Calculated properties

## MgPt5As (P4/mmm), (0 0 1) surface
RPBE results
RPBE-calculated oxygen adsorption energy ΔE_O*: 1.661 eV
RPBE adsorption energy of OOH: 3.98 eV
RPBE adsorption energy of O relative to that of OOH: -2.32 eV

## SrCaZn2As3 (C2/m), H interstitial
r2SCAN, against HSE06's band edges results
EC − ED: 0.62 eV
energy separation between the deepest defect level and the nearest band edge: 0.21 eV
acceptor level above the VBM: 0.21 eV
defect formation energy of interstitial hydrogen in the +1 charge state for EF at the top of the valence band: 1.18 eV

## antifluorite lithium oxide
r2SCAN+rVV10 results
volume per atom: 8.0 Å^3/atom
observed: volume = 8.22 Å³/atom (diffraction)

## Na5Au4Zn4 (I4/m)
r2SCAN results
B0: 36 GPa

## Y3CuO6 (P-1)
r2SCAN+U results
D_calc: 5.50 g/cm^3
energy above the lowest-energy combination of other phases: 34 meV per atom

## marcasite-type nickel diselenide
r2SCAN results
volume per atom: 18.7 Å^3/atom
observed: NiSe2 (Pa-3): volume = 17.65 Å³/atom (diffraction)

## Ho2Rh3Ga (P-3m1)
r2SCAN results
volume per atom: 17.3 Å^3/atom

## sulvanite-type Cu3TaS4 (P-43m)
HSE06 results
E_f: -0.76 eV per atom

## MgCd7Al8Sb8Te8 (P1)
HSEsol results
theoretical bandgap: 1.88 eV

## AlB15As8P8 (C2)
r2SCANh results
net spin moment: 0.00 μB per atom

## MnInO3 (indium manganite) (P63cm)
r2SCAN+U results
E_f: -1.98 eV per atom

## Ag7Cd4InGe4S16 (P1)
r2SCANh results
theoretical bandgap: 1.44 eV